Computed values

Q: What does PBEsol give for TiAu4 (I4/m)?
A: The formation energy is -0.33 eV per atom.

Task: estimate the PBEsol on HSE06 bands + spin-orbit coupling result for YSc2InN4 (Pmm2) (+1% isotropic strain within the (010) plane).
Answer: electron mobility at 300 K (mean over directions) 317.9 cm²/(V s), electron mobility at 300 K (in the strained plane, on average) 417.7 cm²/(V s), electron mobility at 300 K (normal to the strained plane) 118.4 cm²/(V s), hole mobility at 300 K (mean over directions) 115.6 cm²/(V s), hole mobility at 300 K (in the strained plane, on average) 49.80 cm²/(V s) and hole mobility at 300 K (normal to the strained plane) 247.3 cm²/(V s)

Q: What does r2SCAN give for MgSnS2 (R-3m) (under an applied pressure of 2 GPa)?
A: The volume is 20.6 Å³ per atom.

Task: estimate the r2SCAN+rVV10 result for Hg2Ge2Sb3As (C2).
Answer: density of states within about 0.2 eV of the Fermi level 0.038 states/eV per atom

Task: estimate the PET-MAD-S 1.6 (machine-learned potential) result for Ni3S2 (R32).
Answer: volume 13.1 Å³ per atom
Experimentally, it has a volume of 13.50 Å³/atom (diffraction).

Task: estimate the r2SCAN result for GeSiCSn (Cc) (under an applied pressure of 5 GPa) (remark: without LO-TO splitting).
Answer: highest zone-center phonon 777 cm⁻¹

Task: estimate the PBEsol result for Si (C2/m).
Answer: theoretical smallest direct gap 0.412 eV
In the lab, Si (phase not stated) shows a smallest direct gap of 3.4 eV (4.2 K, at Γ point).

Q: What does r2SCAN give for Ba2HfZrO6 (P4/mmm) (-1.6% isotropic strain within the (001) plane)?
A: The energy relative to the unstrained cell is 9.522 meV/atom and the mean in-plane stress, positive in tension is -6.616 GPa.

Q: What does PBEsol give for Ru4Al3Ge (Im-3m)?
A: The longitudinal speed of sound in a polycrystal is 6.640 km/s, the transverse speed of sound in a polycrystal is 3.659 km/s and the elastic Debye temperature is 514.2 K.

Task: estimate the HSE06+D3(BJ) result for AgC2Se2O6F6 (P-1).
Answer: volume 15.3 Å³ per atom

Task: estimate the SCAN result for delta-Ni2Al3 (P-3m1).
Answer: density of states within about 0.2 eV of the Fermi level 0.248 states/eV per atom

Q: What does HSE06 give for HfZrZnIn (P4mm) (same cell size and shape as HfTiZnIn) (remark: without LO-TO splitting)?
A: The highest zone-center phonon is 216 cm⁻¹.